Simulation summary

Q: What does PET-OMat-S (machine-learned potential) give for LiYbAu2P2 [P-3m1]?
A: The bulk elastic modulus is 58 GPa.

Q: What does PET-OMat-S (machine-learned potential) give for monoclinic FeCo₂Te₄ [C2/m, no. 12]?
A: The bulk elastic modulus is 48 GPa.

Task: estimate the MACE-MPA-0 (machine-learned potential) result for tetragonal LiCd₂GaTe₄ [I-4, no. 82].
Answer: bulk elastic modulus 29 GPa

Q: What does hybrid DFT (HSE06) give for SiSn [P3m1]?
A: The bulk elastic modulus is 64 GPa.

Q: What does SevenNet-0 (machine-learned potential) give for rhombohedral Mg₂LuSbO₆ [R3, no. 146] (with the lattice vectors of Mg₂ScSbO₆)?
A: The bulk elastic modulus is 173 GPa.

Q: What does DFT (r2SCAN) give for orthorhombic CaIrInSn [Cmc2₁, no. 36] (at a pressure of 2 GPa)?
A: The bulk elastic modulus is 92 GPa.

Task: estimate the DFT (r2SCAN) result for La4Sn3 [R-3] (on the lattice of La4Zn3).
Answer: bulk elastic modulus 85 GPa

Task: estimate the hybrid DFT (HSE06) result for VPtGe [P21/m].
Answer: bulk elastic modulus 209 GPa

Q: What does r²SCAN+D3(BJ) give for triclinic C₇H₆IN₃O₄S₂ [P1, no. 1]?
A: The bulk elastic modulus is 19 GPa.

Task: estimate the PET-OMat-S (machine-learned potential) result for orthorhombic Na₂SnI₄ [Cmmm, no. 65].
Answer: bulk elastic modulus 11 GPa

Measurements on BeO (P63mc) find a bulk modulus of 224.4 GPa.
Task: estimate the DFT (r2SCAN) result for BeO [Fm-3m].
Answer: bulk elastic modulus 262 GPa

Task: estimate the DFT-PBEsol result for orthorhombic BaAg₂GeS₄ [I222, no. 23].
Answer: bulk elastic modulus 46 GPa

Q: What does DFT-PBEsol give for tetragonal Cs₄KCuO₂S [P4/mmm, no. 123]?
A: The bulk elastic modulus is 23 GPa.

Q: What does PET-OMat-S (machine-learned potential) give for orthorhombic Sr₃SiH₂ [Cmcm, no. 63]?
A: The bulk elastic modulus is 29 GPa.

Task: estimate the DFT (r2SCAN) result for Zr5C4O [R-3m].
Answer: bulk elastic modulus 218 GPa

Q: What does PET-OMat-S (machine-learned potential) give for orthorhombic Al₂IrCrO₈ [Cmmm, no. 65]?
A: The bulk elastic modulus is 206 GPa.